[DFT (PBEsol)] PbMg5Se6 (C2/m): static dielectric constant = 25
[optB88-vdW] RbLuO2 (R-3m): average volume per atom = 16 Å³/atom [measured: volume 15.98 Å³/atom (diffraction)]